Within BLYP, Heusler Co2VGa is found to have a net magnetic moment of 0.50 μB per atom. As measured, Co2VGa (Fm-3m) has a saturation moment per atom of 0.48 μB.
Within HSEsol, MnPSe3 (R-3, rhombohedral) (remark: in its own antiferromagnetic order) is found to have a net magnetic moment of 0.00 μB per atom.
gamma-Ni31Si12 was studied in OFR2, where its net magnetic moment equals 0.00 μB per atom.
Within r2SCANh, EuBiW2O9 (Pnma) is found to have a net magnetic moment of 0.46 μB per atom.
Fe2B2O5 (P-1) was studied in DFT (LDA) (remark: in its own antiferromagnetic order), where its net magnetic moment equals 0.00 μB per atom.
B19 TiPt (Pmma, orthorhombic) was studied in B3LYP, where its net magnetic moment equals 0.01 μB per atom.
Pd2TiIn intermetallic (Fm-3m, cubic) was studied in vdW-DF-cx, where its net magnetic moment equals 0.00 μB per atom.
monoclinic CuO was studied in LAK (remark: in its own antiferromagnetic order), where its net magnetic moment equals 0.00 μB per atom.
cobalt tantalum oxide (CoTa2O6) (P42/mnm, tetragonal) was studied in BLYP (remark: in its own antiferromagnetic order), where its net magnetic moment equals 0.00 μB per atom.
Within r2SCAN+D4, Tl2Ba2CaCu2O8 (I4/mmm, tetragonal) (remark: in its own antiferromagnetic order) is found to have a net magnetic moment of 0.00 μB per atom.
gadolinium silver germanide (GdAgGe) (P-62m, hexagonal) was studied in r2SCAN+D3 (remark: in its own antiferromagnetic order), where its net magnetic moment equals 0.00 μB per atom.
ilmenite-type NiTiO3 was studied in r2SCAN0 (remark: in its own antiferromagnetic order), where its net magnetic moment equals 0.00 μB per atom. In the lab, it shows a saturation moment per atom of 0.446 μB (in a saturating field, 1.5 K, pulsed-field magnetisation).